{"formula": "alpha-CaF2", "xc": "DFT (PBEsol)", "volumetric mass density [g/cc]": 3.245, "mean nearest-neighbour distance [Å]": 2.350, "lattice parameter a [Å]": 5.427, "mean bond length between the Ca site and its 8 nearest neighbours [Å]": 2.350, "experimental value": "density 3.2 g/cm³ (fluorite, colorless), a = 5.45 Å"}
{"formula": "fcc Co", "xc": "DFT (PBE)", "remark": "doubtful", "volumetric mass density [g/cc]": 9.538, "mean nearest-neighbour distance [Å]": 2.439, "lattice parameter a [Å]": 3.449, "mean bond length between the Co site and its 12 nearest neighbours [Å]": 2.439, "experimental value": "density 8.7 g/cm³ (β, 293 K), a = 3.55 Å (β, fcc)"}
{"formula": "LaMgGa", "sg": "No. 187", "xc": "DFT (PBEsol)", "volumetric mass density [g/cc]": 5.205, "mean nearest-neighbour distance [Å]": 2.961, "lattice parameter a [Å]": 4.802, "c lattice constant [Å]": 3.721, "mean bond length between the Mg site and its 3 nearest neighbours [Å]": 2.772}
{"formula": "SnOSe", "sg": "No. 8", "xc": "DFT (PBEsol)", "volumetric mass density [g/cc]": 5.812, "mean nearest-neighbour distance [Å]": 2.320, "lattice parameter a [Å]": 11.74, "b-axis length [Å]": 7.001, "c lattice constant [Å]": 6.876, "lattice angle β of the conventional cell [deg]": 120.3}
{"formula": "Pb2Pd3Ge", "sg": "No. 166", "xc": "DFT (PBE)", "volumetric mass density [g/cc]": 11.35, "mean nearest-neighbour distance [Å]": 2.747, "lattice parameter a [Å]": 5.812, "c lattice constant [Å]": 12.10, "mean bond length between the Pb site and its 16 nearest neighbours [Å]": 3.279}
{"formula": "In2NSb", "sg": "No. 156", "xc": "r2SCAN meta-GGA", "volumetric mass density [g/cc]": 6.325, "mean nearest-neighbour distance [Å]": 2.325, "lattice parameter a [Å]": 3.393, "c lattice constant [Å]": 9.622, "mean bond length between the N site and its 4 nearest neighbours [Å]": 2.142}
{"formula": "Cu3Au-type ScPt3", "xc": "DFT (PBE)", "volumetric mass density [g/cc]": 16.27, "mean nearest-neighbour distance [Å]": 2.833, "lattice parameter a [Å]": 4.006, "mean bond length between the Sc site and its 12 nearest neighbours [Å]": 2.833, "experimental value": "a = 3.958 Å (diffraction)"}
{"formula": "ZrSi6C7", "sg": "No. 119", "xc": "DFT (PBE)", "volumetric mass density [g/cc]": 3.614, "mean nearest-neighbour distance [Å]": 1.925, "lattice parameter a [Å]": 3.157, "c lattice constant [Å]": 31.69, "mean bond length between the Zr site and its 4 nearest neighbours [Å]": 2.146}
{"formula": "CaCuSnO4", "sg": "I4mm", "xc": "DFT (PBEsol)", "volumetric mass density [g/cc]": 5.830, "mean nearest-neighbour distance [Å]": 2.043, "lattice parameter a [Å]": 3.766, "c lattice constant [Å]": 11.50, "mean bond length between the Sn site and its 4 nearest neighbours [Å]": 2.112}
{"formula": "ZrSe2", "sg": "Pca21", "xc": "DFT (PBEsol)", "volumetric mass density [g/cc]": 6.134, "mean nearest-neighbour distance [Å]": 2.634, "lattice parameter a [Å]": 6.674, "b-axis length [Å]": 6.335, "c lattice constant [Å]": 6.381, "avg. 1NN shell distance (Se site) [Å]": 2.736, "experimental value": "ZrSe2 (P-3m1): density 5.47 g/cm³"}
{"formula": "CaO2", "sg": "No. 139", "xc": "r2SCAN meta-GGA", "volumetric mass density [g/cc]": 3.327, "mean nearest-neighbour distance [Å]": 1.806, "lattice parameter a [Å]": 3.268, "mean bond length between the Ca site and its 10 nearest neighbours [Å]": 2.467, "experimental value": "density 3.23 g/cm³, a = 3.54, c = 5.91 Å (C11)"}
{"formula": "SiIn", "sg": "No. 221", "xc": "DFT (PBE)", "volumetric mass density [g/cc]": 5.567, "mean nearest-neighbour distance [Å]": 3.025, "lattice parameter a [Å]": 3.493, "closest interatomic contact involving indium [Å]": 3.025}
{"formula": "3C-SiC", "sg": "No. 216", "case": "+2% strain applied along the [110] axis", "xc": "DFT (PBEsol)", "volumetric mass density [g/cc]": 3.172, "mean nearest-neighbour distance [Å]": 1.889, "shortest C–neighbor distance in the first coordination shell [Å]": 1.889, "maximum distance from C to its first-shell neighbors [Å]": 1.904, "average strain perpendicular to the loading direction [%]": -0.317, "experimental value": "unstrained SiC (β, cubic, F-43m): density 3.21 g/cm³ (theoretical)"}
{"formula": "In2O3", "sg": "Fdd2", "xc": "r2SCAN meta-GGA", "volumetric mass density [g/cc]": 7.502, "mean nearest-neighbour distance [Å]": 2.118, "lattice parameter a [Å]": 10.35, "b-axis length [Å]": 14.99, "c lattice constant [Å]": 3.168, "mean bond length between the In site and its 4 nearest neighbours [Å]": 2.170, "experimental value": "In2O3 (cubic, Ia-3): density 7.18 g/cm³ (298 K)"}
{"formula": "β-Ge3N4", "xc": "DFT (PBEsol)", "volumetric mass density [g/cc]": 5.246, "mean nearest-neighbour distance [Å]": 1.837, "lattice parameter a [Å]": 8.057, "c lattice constant [Å]": 3.085, "mean bond length between the Ge site and its 4 nearest neighbours [Å]": 1.841, "experimental value": "a = 8.032, c = 3.078 Å (β); Ge3N4 (hexagonal): density 5.25 g/cm³ (powder, 298 K)"}
{"formula": "InAl3As4", "sg": "Pm", "xc": "r2SCAN meta-GGA", "volumetric mass density [g/cc]": 4.260, "mean nearest-neighbour distance [Å]": 2.473, "lattice parameter a [Å]": 6.709, "b-axis length [Å]": 4.074, "c lattice constant [Å]": 7.065, "lattice angle β of the conventional cell [deg]": 90.05}
{"formula": "CrSO6", "sg": "No. 99", "xc": "DFT (PBEsol)", "volumetric mass density [g/cc]": 2.889, "mean nearest-neighbour distance [Å]": 1.556, "lattice parameter a [Å]": 4.645, "c lattice constant [Å]": 4.797, "mean bond length between the S site and its 6 nearest neighbours [Å]": 1.867}
{"formula": "MgGeC2N4", "sg": "No. 12", "xc": "DFT (PBE)", "volumetric mass density [g/cc]": 2.959, "mean nearest-neighbour distance [Å]": 1.502, "lattice parameter a [Å]": 9.853, "b-axis length [Å]": 3.416, "c lattice constant [Å]": 6.024, "lattice angle β of the conventional cell [deg]": 101.5}
{"formula": "VPF", "sg": "Cmmm", "xc": "DFT (PBEsol)", "remark": "not the ground state", "volumetric mass density [g/cc]": 3.943, "mean nearest-neighbour distance [Å]": 2.117, "lattice parameter a [Å]": 6.903, "b-axis length [Å]": 8.461, "c lattice constant [Å]": 2.911, "avg. 1NN shell distance (V site) [Å]": 2.026}
{"formula": "ReSSe", "sg": "No. 156", "xc": "PBE+D3(BJ)", "volumetric mass density [g/cc]": 9.256, "mean nearest-neighbour distance [Å]": 2.450, "lattice parameter a [Å]": 3.141, "c lattice constant [Å]": 24.97, "mean bond length between the Re site and its 6 nearest neighbours [Å]": 2.469}
{"formula": "In2AlB3P6", "sg": "No. 174", "xc": "rev-vdW-DF2", "volumetric mass density [g/cc]": 3.182, "mean nearest-neighbour distance [Å]": 2.010, "lattice parameter a [Å]": 6.355, "c lattice constant [Å]": 7.086, "avg. 1NN shell distance (P site) [Å]": 1.910}
{"formula": "CdPbAs2", "sg": "No. 39", "xc": "r2SCAN meta-GGA", "volumetric mass density [g/cc]": 6.468, "mean nearest-neighbour distance [Å]": 2.659, "lattice parameter a [Å]": 8.797, "b-axis length [Å]": 8.829, "c lattice constant [Å]": 12.41, "mean bond length between the Pb site and its 4 nearest neighbours [Å]": 2.734}
{"formula": "CSi4", "sg": "No. 74", "xc": "DFT (PBE)", "volumetric mass density [g/cc]": 2.593, "mean nearest-neighbour distance [Å]": 2.129, "lattice parameter a [Å]": 3.539, "b-axis length [Å]": 3.542, "c lattice constant [Å]": 25.42, "mean bond length between the C site and its 4 nearest neighbours [Å]": 2.027}
{"formula": "Ba2FeTe3", "sg": "P-6", "xc": "DFT (PBEsol)", "volumetric mass density [g/cc]": 4.146, "mean nearest-neighbour distance [Å]": 2.815, "lattice parameter a [Å]": 8.153, "c lattice constant [Å]": 4.963, "mean bond length between the Fe site and its 3 nearest neighbours [Å]": 2.530}
{"formula": "ruarsite (RuAsS)", "sg": "No. 14", "xc": "DFT (PBEsol)", "volumetric mass density [g/cc]": 7.233, "mean nearest-neighbour distance [Å]": 2.326, "lattice parameter a [Å]": 5.886, "b-axis length [Å]": 5.872, "c lattice constant [Å]": 5.934, "lattice angle β of the conventional cell [deg]": 111.3, "experimental value": "density 7.08 g/cm³ (ruarsite), a = 5.945, b = 5.92, c = 6.025 Å (X-ray powder diffractometry, on the paper's own axes)"}
{"formula": "LiCu4PSb2", "sg": "No. 123", "xc": "DFT (PBEsol)", "volumetric mass density [g/cc]": 5.549, "mean nearest-neighbour distance [Å]": 2.433, "lattice parameter a [Å]": 3.669, "c lattice constant [Å]": 11.91, "mean bond length between the Sb site and its 5 nearest neighbours [Å]": 2.644}
{"formula": "Sr3Hf2SnO9", "sg": "No. 123", "xc": "r2SCAN meta-GGA", "volumetric mass density [g/cc]": 7.124, "mean nearest-neighbour distance [Å]": 2.210, "lattice parameter a [Å]": 4.099, "c lattice constant [Å]": 12.24, "mean bond length between the Hf site and its 6 nearest neighbours [Å]": 2.049}
{"formula": "InGa3As4", "sg": "P-43m", "case": "+1.2% biaxial strain in the (001) plane", "xc": "DFT (PBEsol)", "volumetric mass density [g/cc]": 5.332, "mean nearest-neighbour distance [Å]": 2.493, "shortest As–neighbor distance in the first coordination shell [Å]": 2.476, "maximum distance from As to its first-shell neighbors [Å]": 2.602, "out-of-plane strain ε⊥ for the (001) orientation [%]": -1.123}
{"formula": "AlScCl6", "sg": "No. 146", "xc": "PBE+D3(BJ)", "volumetric mass density [g/cc]": 2.473, "mean nearest-neighbour distance [Å]": 2.357, "lattice parameter a [Å]": 6.153, "c lattice constant [Å]": 17.49, "mean bond length between the Al site and its 6 nearest neighbours [Å]": 2.339}
{"formula": "C3Si", "sg": "P3m1", "xc": "DFT (PBE)", "volumetric mass density [g/cc]": 3.251, "mean nearest-neighbour distance [Å]": 1.653, "lattice parameter a [Å]": 2.826, "c lattice constant [Å]": 4.734, "mean bond length between the C site and its 4 nearest neighbours [Å]": 1.724}
{"formula": "Ga3O4", "sg": "No. 227", "case": "+1.6% strain applied along the [001] axis", "xc": "DFT (PBE)", "volumetric mass density [g/cc]": 5.657, "mean nearest-neighbour distance [Å]": 2.046, "shortest Ga–neighbor distance in the first coordination shell [Å]": 2.044, "maximum distance from Ga to its first-shell neighbors [Å]": 2.073, "average strain perpendicular to the loading direction [%]": -0.577}
{"formula": "GeSn7", "sg": "No. 215", "case": "-0.8% strain applied along the [110] axis", "xc": "r2SCAN meta-GGA", "volumetric mass density [g/cc]": 5.593, "mean nearest-neighbour distance [Å]": 2.745, "shortest Ge–neighbor distance in the first coordination shell [Å]": 2.697, "maximum distance from Ge to its first-shell neighbors [Å]": 2.703, "average strain perpendicular to the loading direction [%]": 0.189}